Cd3ZnS2Te2 in No. 160
functional: r2SCAN
formation energy: -0.7 eV/atom

CoNi2Ga3 in P4/mmm
functional: r2SCAN+rVV10
formation energy: -0.3 eV/atom

NbVC in No. 11
functional: r2SCAN+SOC
formation energy: -0.5 eV/atom

Ca3MgTe4 in Pm-3m
functional: vdW-DF3-opt2
formation energy: -1.5 eV/atom

AuIn2SbTe2 in No. 119
functional: rev-vdW-DF2
formation energy: -0.2 eV/atom

YZn2 in No. 189
functional: HSE06
formation energy: -0.4 eV/atom
experiment: YZn2 (Imma): formation enthalpy -0.4968 eV/atom (powder, 298 K, zinc vapour pressure by dew point)

Sr2MgB2O6 in No. 12
functional: PBEsol+D3(BJ)
remark: doubtful: it includes the strain energy of another functional's geometry
formation energy: -3.0 eV/atom

Au2GeS3 in No. 9
functional: PBEsol
formation energy: -0.1 eV/atom

MgCuAl in Imma
functional: AM05
formation energy: -0.2 eV/atom

Zr4RuRh in No. 123
functional: PBEsol
formation energy: -0.5 eV/atom

CuAgHgSnSe4 in No. 82
functional: PET-OMat-S (machine-learned potential)
formation energy: -0.3 eV/atom

zinc metagermanate in No. 167
functional: r2SCAN
formation energy: -1.5 eV/atom

ordered Sc0.625Al0.375N in No. 47
functional: AM05
remark: doubtful: it includes the strain energy of another functional's geometry
formation energy: -1.8 eV/atom

Hg2CdTe3 in Imm2
functional: PET-OMAD-S (machine-learned potential)
formation energy: -0.2 eV/atom

In4NP2Sb in P3m1
functional: r2SCAN+SOC
formation energy: -0.1 eV/atom

Sc2Sb2S3Te3 in No. 166
functional: rVV10
formation energy: -1.0 eV/atom